DFT results

Calculations on KNa(NO3)2 [R3] (no spin) with r2SCANh yield an enthalpy of formation of -1.00 eV atom⁻¹.
With r2SCAN+rVV10, we obtain for KPd$_2$AlO$_6$ [No. 162] an average volume per atom of 14.6 Å³/atom.
Calculations on RbBiCo$_2$O$_6$ [No. 63] (NSP calculation) with r2SCAN+rVV10 yield an enthalpy of formation of -1.34 eV atom⁻¹.
With DFT (PBE), we obtain for Ni$_3$P$_4$ [No. 14] an enthalpy of formation of -0.32 eV atom⁻¹.
Calculations on elpasolite Rb$_2$NaCrF$_6$ with DFT (PBE) yield a net magnetization of 0.30 μB per atom.
With r2SCAN meta-GGA, we obtain for Rb$_3$Ag$_3$P$_2$ [No. 166] a ρ of 4.64 g/cm3, an energy relative to the most stable decomposition products of -51 meV per atom and a cohesive energy of the solid of 2.60 eV atom⁻¹.
With r2SCAN+rVV10, we obtain for KBiCdO$_4$ [No. 11] a ρ of 5.89 g/cm3, an energy relative to the most stable decomposition products of 26 meV per atom and a cohesive energy of the solid of 3.62 eV atom⁻¹.
Calculations on Mg$_3$Ni$_5$Ga$_2$H$_3$ [No. 123] (element: H) with a learned potential, harmonic, on a structure that the potential relaxed and DFT didn't yield a lowest Γ-point optical phonon frequency from a machine-learned potential (negative if imaginary) of 70 1/cm, a highest zone-centre mode wavenumber from an ML force field neglecting LO/TO splitting of 1574 1/cm, a lowest cell-doubling zone-boundary phonon frequency (MLIP, imaginary modes shown as negative) of 38 1/cm, a largest imaginary phonon frequency from a machine-learning potential (given as negative, 0 if none) of 0 1/cm, a maximum phonon frequency (machine-learning potential) of 1597 1/cm and an average phonon frequency from a machine-learning interatomic potential of 376 1/cm.
Calculations on MoIr$_6$Sn [No. 187] with DFT (PBE) yield a bulk modulus B$_0$ of 294 GPa.
With r2SCAN+U+rVV10, we obtain for TlMnO$_2$ [No. 12] a calculated VBM–CBM gap of 0.31 eV.
Calculations on ordered Ga$_{0.5}$Al$_{0.5}$N [No. 166] with r2SCAN meta-GGA yield an average volume per atom of 8.8 Å³/atom.
With DFT (PBE), we obtain for Ce$_3$Co$_5$Ni [No. 74] an enthalpy of formation of -0.27 eV atom⁻¹.
Calculations on Sc2AlO3N [R3m] with HSE06 hybrid DFT yield a calculated VBM–CBM gap of 3.54 eV.
Calculations on beta-InSe [No. 194] with HSE06 hybrid DFT yield a calculated smallest direct gap of 1.27 eV. Measurements on it find a band gap of 1.28 eV.
Calculations on I6 Os1 Pb2 [P21/c] with HSE06 hybrid DFT yield a calculated smallest direct gap of 1.86 eV.
Calculations on LuHfSbO$_6$ [No. 150] with r2SCANh yield a calculated VBM–CBM gap of 5.38 eV.